Al3VO6 [P-1]
functional: r2SCAN+U
compression modulus: 196 GPa

MgAlSbSe [No. 160], neutral Se vacancy
functional: r2SCAN+rVV10
ΔM$_{tot}$ per vacancy: 0.00 μB

CaMg$_9$Si$_{10}$As$_{20}$ [No. 82]
functional: r2SCAN meta-GGA
cell volume per atom: 23.7 Å3/atom

Gd$_{13}$Sc$_3$O$_{24}$ [No. 148]
functional: r2SCAN meta-GGA
remark: the magnetic order is undecided
net magnetization: 0.17 μB/atom

NaTa$_6$Nb$_2$Ge$_8$Sb$_8$ [No. 129]
functional: r2SCAN+rVV10
area-averaged γ of the equilibrium crystal shape (ECS): 0.56 J m-2
fraction of the Wulff shape covered by the predominant {hkl} family: 76 %
flatness of the Wulff polyhedron: 6.19
elongation of the equilibrium crystal shape: 1
Wulff shape sphericity Ψ: 0.56
ΔE$_f$ (5 nm particle): -0.127 eV/atom

SnS [No. 146]
functional: r2SCAN meta-GGA
r2SCAN high-frequency relative permittivity: 9.88
expt.: SnS (Pnma): electronic permittivity 19 (single crystal, along b, 300 K, oscillator fit to polarised far-infrared reflectivity)

rock salt CaTe (100)
functional: r2SCAN meta-GGA
surface energy γ: 0.35 J m-2

Ag$_3$VO$_4$ [No. 121]
functional: r2SCAN+rVV10
D$_{calc}$: 6.11 g/cm³
E$_{compound}$ − E$_{competing}$ phases: 46 meV/atom
E$_{coh}$: 4.46 eV/atom